Computed values

Crystal	Symmetry	System	observed	Method	Remark	Result
monoclinic ordered In₀.₅Al₀.₅As₀.₅Sb₀.₅	Pm, #6	-	-	PBE	-	average volume per atom 30 A^3/atom
SrAlSiH	P3m1	-	-	PET-OMAD-S (machine-learned potential)	-	average volume per atom 18 A^3/atom
monoclinic CuAg₂TeS₃Cl	Cm, #8	-	-	PBE	without LO-TO splitting	highest Γ-point phonon frequency 333 cm^-1
monoclinic TiGe₃O₈	C2/m, #12	-	-	RPBE	doubtful: it includes the strain energy of another functional's geometry	E_form -1.7 eV per atom
orthorhombic LiBiZr₂Se₆	Pmm2, #25	P = 0.5 GPa	-	PBE0	-	calculated band-gap energy 1.7 eV
monoclinic RuPdNi₂Ge₄	Pm, #6	under biaxial strain of -2.25% in the (001) plane	-	PBE	-	electronic density of states near the Fermi level (within about 0.2 eV) 0.313 states/eV per atom; elastic strain energy 9.773 meV atom⁻¹; avg. in-plane stress (+ = tension) -4.849 GPa
trigonal ordered Cd₀.₅Hg₀.₅Te	P3m1, #156	under uniaxial strain of +1% in the [112̄0] direction, other dimensions fixed	-	Stillinger-Weber (force field)	-	lowest Γ-point phonon frequency excluding acoustic modes (imaginary reported as negative) 45.19 cm^-1
cubic BaSnO₃	Pm3̄m, #221	-	band gap = 2.99 eV (cubic perovskite, single crystal, 300 K, optical absorption)	HSE06@PBE	-	calculated band-gap energy 2.5 eV
trigonal TiSiC₂	P3m1, #156	-	-	MACE-MPA-0 (machine-learned potential)	-	isotropic shear modulus μ (Hill approximation) 73.25 GPa; aggregate Young's modulus Y (VRH) 193.0 GPa; C11 312.0 GPa; C12 134.3 GPa; C13 102.3 GPa; C33 288.0 GPa
L12 Ni₃Fe	-	-	saturation moment per atom = 1.2 μB (Cu3Au type, 0 K, ordered state)	revTPSS	-	magnetization M 1.2 μB/atom
tetragonal BaFCl	P4/nmm, #129	-	-	PBE	-	calculated band-gap energy 5.4 eV
TiNbAlC	P-3m1	+1.5% biaxial strain in the (0001) plane, other dimensions held	-	PBE	-	electronic density of states near the Fermi level (within about 0.2 eV) 0.329 states/eV per atom; elastic strain energy 7.517 meV atom⁻¹; avg. in-plane stress (+ = tension) 5.529 GPa
trigonal ordered In₀.₅Ga₀.₅P₀.₅As₀.₅	P3m1, #156	P = 4 GPa	-	PW91	-	lowest Γ-point phonon frequency excluding acoustic modes (imaginary reported as negative) 47.04 cm^-1
tetragonal La₄Ni₃O₁₀	-	-	-	r2SCAN	-	magnetization M 0.2 μB/atom
NiAs-type MnSb	P6₃/mmc, #194	under biaxial strain of +1% in the (0001) plane	-	PBE	-	perpendicular strain ε_⊥ along the (0001) normal -0.563 %
monoclinic GeC₂O₆	C2, #5	-	-	HSE06@PBE	-	calculated minimum direct band gap 6.644 eV